DFT results

According to HSE06+D3(BJ), monoclinic Ti3MoS4Se2Te2 in Cm, monoclinic has a calculated energy gap of 0.3 eV.
At the PBEsol level, a neutral missing Ge atom in trigonal Ca3PdIn3Ge2 in P31m, trigonal (27-atom host supercell, chemical potentials taken from the elemental phases) shows an energy of formation of 1.2 eV.
At the HSE06 level, the (001) face of monoclinic Y3Cu2Zn4 in C2/m, monoclinic (film 7.6 angstroms in thickness) (remark: doubtful: it includes the strain energy of another functional's geometry) shows a surface energy per unit area of 1.1 J/m2.
According to r2SCAN+rVV10+SOC, In replacing Ta (11-fold site) in orthorhombic Ta5Si3 in Fmmm, orthorhombic (1 out of 20) has a density of states N(E) averaged over approximately EF ± 0.4 eV of 0.329 states/eV per atom.
At the SevenNet-l3i5 (machine-learned potential) level, a neutral H interstitial in hexagonal ScNi6P4 in P-6m2, hexagonal (33-atom host supercell, chemical potentials taken from the elemental phases) shows an energy of formation of 0.9 eV.
According to r2SCAN+rVV10, Zn replacing B (site 2 of 2) in orthorhombic SrB4O7 in Pmn21, orthorhombic (1 out of 16) (remark: doubtful: the cell isn't fully relaxed) has a net spin magnetic moment per cell of 1 Bohr magnetons and a largest local magnetic moment (spin contribution) of 0.257 Bohr magnetons.
At the HSE06 level, P substituting for Ga (site 2 of 2) in beta-Ga2Se3 in Cc (1 in 12) shows a calculated max. energy gap near EF of 1.859 eV and a calculated gap between the highest occupied and lowest unoccupied levels of 1.859 eV. Experiment gives undoped Ga2Se3 (β, Cc) a band gap of 2.04 eV (77 K, indirect, electroabsorption).
At the r2SCAN+D3(BJ)-ATM+SOC level, monoclinic ordered Hf0.5Zr0.5STe in Cm, monoclinic shows a formation energy per atom of -1.4 eV/atom.
At the r²SCAN level, Ba2RuAlO6 in Fm-3m (remark: not the ground state) shows a Voigt–Reuss–Hill shear modulus of 102.9 GPa, an E_Hill of 258.1 GPa, a C11 of 268.3 GPa, a C12 of 128.6 GPa, a C44 of 133.3 GPa and a largest local magnetic moment (spin contribution) of 1.689 Bohr magnetons.
According to r²SCAN, Sn substituting for As in Ti4AuAsN2 in P-6m2 (1 in 4) has a density of states N(E) averaged over approximately EF ± 0.4 eV of 0.545 states/eV per atom.
According to BEEF-vdW, Ta replacing Mo in a sheet of MgTeMoO6 (1 out of 4) has a CBM depth below vacuum of 7.8 eV.
At the r²SCAN level, the (010) face of orthorhombic Au3In2Sb in Cmcm, orthorhombic (film 3.7 angstroms in thickness) shows a vacuum work function of 4.1 eV.
According to MEAM (force field), D1a WNi4 has a volume per atom of 12 A^3/atom. When it is measured, the volume is 11.67 Å³/atom (diffraction).
At the HSE06 level, the (100) face of tetragonal Be4CdTe5 in I-4m2, tetragonal (film 4.1 angstroms in thickness) shows an ionization energy of 5.3 eV.
According to r2SCAN+D3(BJ)-ATM, P replacing S in tetragonal Ag2Bi2O2SSe in P4mm, tetragonal (1 out of 4) has a largest local magnetic moment (spin contribution) of 0.279 Bohr magnetons.
According to TM, the (010) surface of GaAl3P2Sb2 in Cm (10.3 Å film) has an ionization energy of 5.2 eV.
According to B3LYP, a neutral missing Br atom in cubic Cs2NaAsBr6 in Fm-3m, cubic (30-atom simulation cell) has a calculated gap between the highest occupied and lowest unoccupied levels of 1.944 eV, a net spin magnetic moment per cell of 1 Bohr magnetons and a largest local magnetic moment (spin contribution) of 0.522 Bohr magnetons.
At the r2SCAN+D3(BJ) level, tetragonal GaAs in P42/mnm, tetragonal shows a volume per atom of 24 A^3/atom. Experiment gives GaAs (F-43m) a volume of 22.59 Å³/atom (diffraction).
At the r²SCAN level, HfV3Bi2 in Cmcm (remark: doubtful) shows a calculated energy gap of 0.0 eV.
At the HSE06 level, Bi replacing Se in chalcopyrite CuBSe2 (with 5% bismuth) (remark: doubtful: a hybrid seldom loses a moment, so this one has probably kept a false state from its start) shows a calculated max. energy gap near EF of 1.663 eV, a calculated gap between the highest occupied and lowest unoccupied levels of 0.000 eV, a net spin magnetic moment per cell of 0.000 Bohr magnetons and a largest local magnetic moment (spin contribution) of 0.000 Bohr magnetons.
According to r²SCAN, Mn substituting for Cr in MoCr4Pt in F-43m (1 in 16) has a density of states N(E) averaged over approximately EF ± 0.4 eV of 0.893 states/eV per atom.
At the r²SCAN level, the (010) face of orthorhombic HfNbTi2O8 in Cmmm, orthorhombic (film 10.0 angstroms in thickness) shows a magnetization M of 0.1 μB per atom.
According to PBEsol+DMFT, NiSnSb in R-3m has a largest persistent d-electron local moment in the paramagnet of 0.061 Bohr magnetons, a largest instantaneous d-shell magnetic moment of 0.959 Bohr magnetons and a quasiparticle mass enhancement of 1.141.
According to PBEsol, the (110) face of tetragonal Y5RuIr4 in P4/mmm, tetragonal (film 9.6 angstroms in thickness) has a vacuum work function of 3.7 eV.